Simulation summary

| crystal | space group | system | functional | result | observed |
|---|---|---|---|---|---|
| triclinic F$_{7}$PPb | P-1, triclinic | - | DFT-LDA | calculated E$_{gap}$ 5.54 eV | - |
| triclinic C$_{20}$H$_{10}$N$_{2}$ | P-1, triclinic | at 2 GPa | PET-OMat-S+D3(BJ) (machine-learned potential) | average volume per atom 8.9 Å³ per atom | C20H10N2 (P-1) at ambient pressure: volume 10.24 Å³/atom (100 K, diffraction) |
| tetragonal thallium manganese chloride (Tl$_{3}$MnCl$_{5}$) | I4/mcm, tetragonal | - | GGA-PBEsol | heat of formation -1.01 eV atom⁻¹ | - |
| Hf8Zn | I4/mmm | at 1 GPa | GGA-PBEsol | calculated E$_{gap}$ 0.00 eV | - |